First-principles data

cubic CaF2, -2% uniaxial strain along [110] | HSE06 | calculated lowest direct bandgap: 9.726 eV [experiment: unstrained CaF2 (Fm-3m): smallest direct gap 12.1 eV (far-UV reflectance)]